With r²SCAN, we obtain for La5Se4S (space group I4/mmm) a formation enthalpy of -2.3 eV atom⁻¹.
With AM05, we obtain for the (001) surface of LaZr2Sn (space group Cmcm) (8.8-Å-thick slab) (remark: doubtful: it includes the strain energy of another functional's geometry) a surface energy γ of 1.5 J m⁻².
Calculations on BaSrO2 (space group Cmmm) with WC (remark: doubtful: it includes the strain energy of another functional's geometry) yield a BaO–SrO mixing energy (P42/mnm endmembers as reference) of 6.441 meV/atom.
Calculations on the (010) surface of Cu3Nb2O8 (space group P-1) (4.8-Å-thick slab) with HSE (remark: not the ground state) yield a maximum local spin moment of 0.751 Bohr magnetons.
Calculations on the (10-10) surface of Ti2NbRu6Al3 (space group P-3m1) (3.7-Å-thick slab) with HSE yield a calculated band-gap energy of 0.0 eV.
With optPBE-vdW, we obtain for cadmium at the indium position (Cd_In) in BaMgPt2In (space group I-4m2) (1/5 substitution) an electronic DOS in a window of about ±0.4 eV centered on the Fermi energy of 0.462 states/eV per atom.
With r2SCAN+D3(BJ), we obtain for the (110) surface of ScZrRuAg (space group P4mm) (4.5-Å-thick slab) an electron work function of 3.7 eV.
With GGA-PBEsol, we obtain for arsenic at the silicon position (As_Si) in Ir2AuSi2 (space group I4/mmm) (1/18 substitution) an electronic DOS in a window of about ±0.4 eV centered on the Fermi energy of 0.199 states/eV per atom.
Calculations on the (110) surface of Cs2KCrBr6 (space group Fm-3m) (11.8-Å-thick slab) with r2SCAN+rVV10 (remark: doubtful: it includes the strain energy of another functional's geometry) yield a surface energy γ of 0.3 J m⁻².
Calculations on Ga13C2 (space group R-3m) with PET-OMat-S (machine-learned potential) yield a c44 of 31.31 GPa, a Poisson's ratio νH in the Hill approximation of 0.255, a vL (polycrystal) of 4.546 km s⁻¹, a S-wave velocity of the polycrystalline material of 2.607 km s⁻¹ and an elastic Debye temperature θD of 315.1 K.
Calculations on Ca2LaInSe3S (space group Pm) with r²SCAN yield a modulus of rigidity (Hill average) of 23.80 GPa, an isotropic Young's modulus in the Voigt–Reuss–Hill (VRH) scheme of 61.14 GPa, a Ca2LaInSe4–Ca2LaInS4 mixing energy (P2/m endmembers as reference) of 2.092 meV/atom, a Poisson's ratio νH in the Hill approximation of 0.284, a vL (polycrystal) of 4.191 km s⁻¹ and a S-wave velocity of the polycrystalline material of 2.301 km s⁻¹.
With DFT-LDA, we obtain for a neutral tungsten-on-tellurium antisite (W_Te) (site 1 of 3) in NbW3S5Te3 (space group P3m1) (simulation box of 36 atoms) an electronic DOS in a window of about ±0.4 eV centered on the Fermi energy of 0.404 states/eV per atom.
Calculations on Ta substituting for Ca (14-fold site) in SrCa8Mg4 (space group C2/m) (1 in 16) with N12 (remark: doubtful: it includes the strain energy of another functional's geometry) yield a substitutional energy of 3.6 eV.
With SevenNet-l3i5 (machine-learned potential), we obtain for RhPdZnGa (space group P4mm) a formation enthalpy of -0.6 eV atom⁻¹.
With HSE, we obtain for TiPdZn2 (space group F-43m) (remark: doubtful: it includes the strain energy of another functional's geometry) a formation enthalpy of -0.4 eV atom⁻¹.
Calculations on molybdenum at the niobium position (Mo_Nb) in Sc2NbZn (space group P4/mmm) (1/8 substitution) with HISS (remark: doubtful: the average over energy may be far from the value at the Fermi level itself, and can even change the other way) yield an electronic DOS in a window of about ±0.4 eV centered on the Fermi energy of 0.541 states/eV per atom.
With rVV10, we obtain for Sc2Bi3SbTe9 (space group Cm) a formation enthalpy of -0.5 eV atom⁻¹.
With TASK, we obtain for a freestanding sheet of TiS2I2 (space group C2/m) (3L) an ionization potential of 6.1 eV.
With BEEF-vdW, we obtain for the (100) surface of Ag2Al (space group C2/c) (3.5-Å-thick slab) (remark: doubtful: it includes the strain energy of another functional's geometry) a surface energy γ of 1.0 J m⁻².
With GGA-PBEsol, we obtain for Ni2CuAuTe8 (space group C2/m) an electronic DOS in a window of about ±0.4 eV centered on the Fermi energy of 0.566 states/eV per atom and a NiAuTe4–NiCuTe4 mixing energy (P2/m endmembers as reference) of 1.519 meV/atom.
With GGA-PBEsol, we obtain for a (101) thin film of Mg5Y (thickness ≈ 13 Å, indexed as {301} in the underlying tetragonal cell) an electron work function of 3.6 eV.
With r²SCAN, we obtain for the (101) surface of Ti5Te4 (space group I4/m) (3.4-Å-thick slab) an avg. NN distance rNN of 2.611 Å, a film thickness t from the outermost nuclear positions of 3.815 Å and a minimum interatomic distance of 2.443 Å.
Calculations on the (101) surface of La2Pd2O5 (space group P4_2/m) (8.5-Å-thick slab) with HISS yield an ionization potential of 5.9 eV.
With HISS+SOC, we obtain for the (100) surface of BeZnSn2As4 (space group I-4) (11.4-Å-thick slab) a CBM depth below vacuum of 3.8 eV.
With HSE, we obtain for Cd substituting for Mg (site 1 of 2) in clinopyroxene MgGeO3 (space group C2/c) (1 in 8) a calculated largest spacing between adjacent energy levels near the Fermi level of 4.392 eV and a calculated energy separation between the highest filled and lowest empty states of 4.392 eV. As measured, undoped MgGeO3 (Pbca) has an optical gap of 5.68 eV (polycrystal, 295 K, diffuse reflectance).
With SG4, we obtain for the (11-20) surface of SrLaCu2As2 (space group P-3m1) (6.2 Å film) an electron work function of 3.0 eV.
With HSE, we obtain for In substituting for Cd (site 2 of 2) in Mg2Cd3S5 (space group R-3m) (1 in 9) a calculated largest spacing between adjacent energy levels near the Fermi level of 1.592 eV and a calculated energy separation between the highest filled and lowest empty states of 0.000 eV.
With HSE, we obtain for MnS2 (space group R-3m) (remark: doubtful) a calculated band-gap energy of 0.4 eV. In the lab, MnS2 (Pa-3) shows a band gap of 2.0 eV (approximate value quoted from Zhou et al.).
With GGA-PBEsol, we obtain for a neutral vacancy on the silver sublattice (V_Ag) (site 1 of 2) in CsRbAg2HfSe4 (space group P2) (36-atom supercell, referenced to the pure elements) a defect formation enthalpy ΔHf of 1.3 eV.
Calculations on BaBePH (space group P3m1) with PBEsol+D3(BJ) yield a hole eff. mass (directional harmonic avg.) of 1.753 m0.
Calculations on Sc5Bi (space group Cmmm) with MACE-MPA-0 (machine-learned potential) (remark: without LO-TO splitting) yield an ω_max(Γ) of 203 cm⁻¹.
With r2SCAN+rVV10, we obtain for germanium(II) telluride (space group R-3m) a volume of 28 A^3/atom. When GeTe (Fm-3m) is measured, the volume is 26.81 Å³/atom (diffraction).